DFT results

PBE+D3(BJ) predicts that Mo1 S8 W3 (space group P-6m2) (+3% biaxial strain in the (0001) plane) has a volume of 18.2 Å³ per atom. DFT-PBE gives Fe8Ni3Si5 (space group Pm-3m) a volume of 10.7 Å³ per atom. When As2 Rb2 Sn1 (Ibam) is measured, the volume is 36.15 Å³/atom (diffraction). DFT-r2SCAN predicts that As2 Rb2 Sn1 (space group Ibam) has a volume of 36.9 Å³ per atom. PET-MAD-S 1.6 (machine-learned potential) gives Nb1 Ta5 (space group P2/m) (+2.4% uniaxial strain along [001]) a volume of 18.3 Å³ per atom. DFT-r2SCAN gives Cu1 Li1 S8 Ti4 (space group F-43m) (-2% uniaxial strain along [111]) a volume of 17.9 Å³ per atom. BLYP predicts that Co2 O1 S1 (space group P-6m2) has a volume of 11.0 Å³ per atom. DFT-PBEsol predicts that MnFePd3Ni3 (space group Pmmm) (+2.4% uniaxial strain along [010]) has a volume of 12.6 Å³ per atom. DFT (LDA) gives MnFe3 (space group P4/mmm) a volume of 10.4 Å³ per atom. DFT-PBEsol predicts that ZrNbN2 (space group P-6m2) (+0.5% biaxial strain in the (0001) plane) has a volume of 11.1 Å³ per atom. As measured, SiO2 (P3221) has a volume of 12.56 Å³/atom (298 K, diffraction). DFT-PBEsol gives alpha-quartz SiO2 (space group P3221) a volume of 12.1 Å³ per atom. rigid-ion Morse (force field) gives Mg5 O6 Zn1 (space group C2/m) (+2% biaxial strain in the (001) plane) a volume of 9.7 Å³ per atom. DFT-PBEsol predicts that Se4 V1 Zr1 (space group P4/mmm) has a volume of 21.1 Å³ per atom.